Computed values

monoclinic Ir2B(110) (space group #11); r2SCAN; E_vac − EF 5.4 eV
Heusler SnPd2Yb; r2SCAN; atomic volume 19 Å^3/atom [lab value: volume = 17.60 Å³/atom (diffraction)]